crystal & space group & system & functional & remark & computed band gap [eV] & measured \\
\hline
AlCuAg & #44 & (100)-oriented surface, 9.1 Å thin film & DFT (r2SCAN) & - & 0.0 & - \\
AlOCl (aluminium oxychloride) & #59 & sheet, 2 monolayers & HSE06@PBE & - & 7.3 & - \\
MgZnTe2 & P3m1 & (11-20) surface, 4.4 Å film & HSE06@PBE & - & 3.6 & - \\
AlBN2 & #156 & (11-20)-oriented surface, 8.6 Å thin film & LAK & - & 3.1 & - \\
CdCaGeP2 & #186 & - & PBE0+D3(BJ)-ATM & - & 1.2 & - \\
InGa3O6 & R3 & - & HSE06+D3(BJ)-ATM & - & 3.9 & In0.5Ga1.5O3 (alloy, monoclinic beta-Ga2O3 type (dominant), C2/m): band gap = 4.55 eV (film) \\
brucite-type H2NiO2 & - & - & DFT-LDA & - & 0.9 & band gap = 3.5 eV (powder, UV-Vis diffuse reflectance edge) \\
beta-Si3N4 & P63/m & (0001) surface, 4.4 Å film & DFT (PBE) & - & 1.2 & bulk Si3N4 (amorphous): band gap = 5.0 eV (298 K) \\
AuLi3 & #225 & - & DFT (PBE) & - & 0.0 & - \\
Cs4SnTe2S2 & Cmm2 & - & hybrid DFT (HSE06) & - & 2.5 & - \\
quartz-type germania & - & - & HSE06@PBE & - & 5.3 & band gap = 6.6 eV (hexagonal, quartz type) \\
monoclinic hafnia & - & (001)-oriented surface, 10.3 Å thin film & hybrid DFT (HSE06) & - & 5.3 & bulk HfO2 (monoclinic, P21/c): band gap = 6.0 eV (approximate) \\
Ga3Li2NaS3Se3 & #157 & - & LDA (VWN) & - & 0.8 & - \\
Bi4Sb4Te11Se & #6 & - & RPBE+D3 & doubtful: the gap is so narrow that the bands may be crossed or inverted & 0.1 & - \\
W2Nb2S5TeSe2 & #6 & - & r²SCAN+D3(BJ) & - & 0.0 & - \\
tetragonal palladium(II) fluoride & - & (100)-oriented surface, 7.2 Å thin film & vdW-DF-cx & - & 0.0 & - \\